With optB88-vdW, we obtain for TiTaWVC2 (Pm) (2 + 2 superlattice) a mean atomic volume of 12.5 Å³/atom.

Calculations on NaCl-type lithium bromide with PET-MAD-S 1.6 (machine-learned potential) yield a mean atomic volume of 20.5 Å³/atom. In experiments on LiBr (Fm-3m), the volume is 20.81 Å³/atom (diffraction).

Calculations on Ni₄Co (I4/m, #87) with SevenNet-l3i5 (machine-learned potential) yield a mean atomic volume of 10.8 Å³/atom.

With DFT (PBE), we obtain for GaBIn₂P₄ (P4̄m2, #115) (3 + 3 superlattice) a mean atomic volume of 20.8 Å³/atom.

With MACE-MPA-0 (machine-learned potential), we obtain for Pt₃Sn₂TeS (R3m, #160) (remark: doubtful: it relaxed to a cell whose proportions differ from the given one's by over 8%) a mean atomic volume of 21.6 Å³/atom.

With DFT (PBEsol), we obtain for rutile vanadium(IV) oxide (P4₂/mnm, #136) a mean atomic volume of 9.6 Å³/atom. Experimentally, VO2 (P42/mnm) has a volume of 9.77 Å³/atom (diffraction).

Calculations on LiGaSeS (P2/c) (2 + 2 superlattice) with DFT (LDA) yield a mean atomic volume of 16.9 Å³/atom.

With DFT (LDA), we obtain for NbWSeSTe₂ (P3m1, #156) (2 + 2 superlattice) a mean atomic volume of 21.8 Å³/atom.

With DFT (r2SCAN), we obtain for SnPbCSi (Pm, #6) (2 + 2 superlattice) a mean atomic volume of 22.7 Å³/atom.

With DFT (PBEsol), we obtain for MnFe3Ni3Co (Pmm2) (2 + 2 superlattice) a mean atomic volume of 11.0 Å³/atom.

With PET-OMat-S (machine-learned potential), we obtain for Zn2SeS (P3m1) (2 + 2 superlattice) a mean atomic volume of 21.9 Å³/atom.

With PET-OMAD-S+D3(BJ) (machine-learned potential), we obtain for Al2SbAs (P-4m2) (3 + 3 superlattice) a mean atomic volume of 25.1 Å³/atom.

Calculations on CdPbHg2Se4 (P3m1) (1 + 1 superlattice) with SevenNet-l3i5 (machine-learned potential) yield a mean atomic volume of 32.8 Å³/atom.

With DFT (LDA), we obtain for half-Heusler TiPtGe (F-43m) a mean atomic volume of 17.0 Å³/atom.

With MACE-MPA-0 (machine-learned potential), we obtain for MgZnCd₂O₄ (Cm, #8) (1 + 1 superlattice) a mean atomic volume of 14.5 Å³/atom.

With MACE-MPA-0 (machine-learned potential), we obtain for hexagonal lanthanum trichloride a mean atomic volume of 27.4 Å³/atom.

With DFT (PBEsol), we obtain for ScInB₂O₆ (R32, #155) (2 + 2 superlattice) a mean atomic volume of 10.2 Å³/atom.

Calculations on AlInPBr (Pm, #6) (2 + 2 superlattice) with DFT (PBEsol) yield a mean atomic volume of 24.7 Å³/atom.

Calculations on Ca₄P₂O (I4/mmm, #139) with DFT (PBEsol) yield a mean atomic volume of 21.2 Å³/atom.

With DFT (PBE), we obtain for CuIr (P4/nmm) (2 + 2 superlattice) a mean atomic volume of 13.4 Å³/atom.

Calculations on CdAlGaS4 (I-4) (1 + 1 superlattice) with DFT (PBE) yield a mean atomic volume of 23.4 Å³/atom.

Calculations on HfZrS4 (P-3m1) (4 + 4 superlattice) with PBE+D3(BJ) yield a mean atomic volume of 21.7 Å³/atom.

With r2SCAN+D3(BJ), we obtain for Sb₂TaNbC₄ (P3m1, #156) (2 + 2 superlattice) a mean atomic volume of 18.4 Å³/atom.

Calculations on MnFe2Co (Pmmm) with DFT (LDA) yield a mean atomic volume of 10.6 Å³/atom.

With DFT (PBE), we obtain for Na₆ZnAlSn (C2/m, #12) (2 + 2 superlattice) a mean atomic volume of 28.6 Å³/atom.

With DFT (LDA), we obtain for Pt₂NiPdGe₄ (Pm, #6) (2 + 2 superlattice) a mean atomic volume of 15.2 Å³/atom.

Calculations on CoCu (P4/mmm, #123) (3 + 3 superlattice) with DFT (PBE) yield a mean atomic volume of 11.4 Å³/atom.

Calculations on ordered AlAs₀.₅P₀.₅ (P3m1, #156) (1 + 1 superlattice) with MACE-MPA-0 (machine-learned potential) yield a mean atomic volume of 22.1 Å³/atom.

Calculations on CoNiSi₂Ge₂ (P4/mmm, #123) (2 + 2 superlattice) with DFT (PBE) yield a mean atomic volume of 14.2 Å³/atom.

Calculations on SnGe (R-3m) with GFN1-xTB (tight binding) yield a mean atomic volume of 28.6 Å³/atom.

Calculations on CdMgZn₂Se₄ (P3m1, #156) with DFT (PBEsol) yield a mean atomic volume of 24.7 Å³/atom.

With DFT (PBE), we obtain for BaCaAl₄Pb₂Si₂ (P3m1, #156) (2 + 2 superlattice) a mean atomic volume of 26.2 Å³/atom.